DFT results

Calculations on tetragonal AgHg2AlS4 in No. 121 with HSE06 yield an enthalpy of formation of -0.57 eV per atom. With r2SCAN, we obtain for orthorhombic TlAgS in No. 62 a magnetic moment of 0.00 μ_B/atom. Calculations on cubic Al8BiAs7 in No. 216 with r2SCAN+rVV10 yield a V/N of 23.7 Å3/atom. Calculations on orthorhombic Tm3HfN4 in No. 65 with r2SCAN yield a calculated density of 11.85 g/cc, a formation energy with respect to competing phases of 3 meV atom⁻¹ and a DOS(E_F) of 0.13 per eV per atom. Calculations on cubic TiTa3N4 in No. 221 with r2SCAN yield a calculated density of 12.95 g/cc, a formation energy with respect to competing phases of 265 meV atom⁻¹, a crystal binding energy relative to isolated atoms of 7.20 eV per atom and a DOS(E_F) of 0.42 per eV per atom. With optB86b-vdW, we obtain for rhombohedral La2C in No. 166 a magnetic moment of 0.00 μ_B/atom. Calculations on the (210) surface of orthorhombic ScPdGa in No. 62 with PBEsol yield an E_vac − E_F of 3.89 eV. With r2SCAN+rVV10, we obtain for orthorhombic K4Sn3Se8 in No. 68 a V/N of 31.0 Å3/atom. Calculations on hexagonal Nb2Fe3Co in No. 194 with PBEsol yield a shear modulus of elasticity of 104 GPa and an E of 271 GPa. With r2SCAN+rVV10, we obtain for orthorhombic HfMoSi in No. 62 an enthalpy of formation of -0.75 eV per atom. With r2SCAN, we obtain for monoclinic ScNi3Ga2 in No. 12 an enthalpy of formation of -0.53 eV per atom. Calculations on hexagonal ZrFe3Ge2 in No. 191 with r2SCAN yield a shear modulus of elasticity of 87 GPa and an E of 218 GPa. With r2SCAN, we obtain for Ga2SiTe in P-4m2 a calculated density of 4.76 g/cc and a crystal binding energy relative to isolated atoms of 3.34 eV per atom. With r2SCAN, we obtain for the (112) surface of tetragonal AlAsO4 in No. 82 an E_surf of 1.22 J/m^2. With r2SCAN, we obtain for rhombohedral Ti2FeCoSb2 in No. 160 a compression modulus of 129 GPa. With r2SCAN, we obtain for a neutral vacancy on the Cu sublattice (V_{Cu}) in orthorhombic BaCu2SnSe4 in No. 40 a ΔM_tot per vacancy of 0.00 μ_B. Measurements on PbTiO3 (tetragonal, P4mm) find a formation enthalpy of -1145.2 kJ/mol (298 K). Calculations on PX-phase PbTiO3 with r2SCAN+U yield an enthalpy of formation of -2.54 eV per atom. With r2SCAN, we obtain for tetragonal CrNi4 in No. 87 a maximum magnetic moment on an individual atom of 2.36 μ_B, a saturation magnetisation μ_0M_s of 0.00 T, an abs(P(E_F)) of 0.00 % and a magnetic energy difference ΔE = E_other − E_FM (lowest-energy other order) of -108 meV per magnetic atom. With G0W0 from r2SCAN, with the vacuum from r2SCAN, we obtain for the (110) surface of tetragonal MgGa2GeN4 in No. 121 (remark: from the mean of two faces 0.9 eV apart) an E_vac − E_CBM (G0W0, most stable face) of 3.24 eV and an ionisation energy of the most stable surface (G₀W₀) of 7.03 eV. Calculations on PdIn16Ge16Te47 in Cm with r2SCAN+rVV10 yield a calculated density of 5.97 g/cc, a formation energy with respect to competing phases of 21 meV atom⁻¹ and a crystal binding energy relative to isolated atoms of 3.12 eV per atom. With PET-MAD, we obtain for the (113) surface of Nb3Co4B7 in Cmcm a machine learning force field (MLFF) energy of nondissociative H2O adsorption at MLFF-relaxed geometries of -1.10 eV. Calculations on hexagonal LaAu6Ga4 in No. 187 with r2SCAN yield a V/N of 18.7 Å3/atom. Calculations on monoclinic RbGdW2O8 in No. 15 with r2SCAN+U+rVV10 yield an enthalpy of formation of -2.71 eV per atom. Measurements on BiNbO4 (P-1) find an optical gap of 3.36 eV (at an unstated temperature, by diffuse reflectance, on a polycrystal). With r2SCAN, we obtain for bismutocolumbite (BiNbO4) a calculated smallest direct gap of 3.52 eV.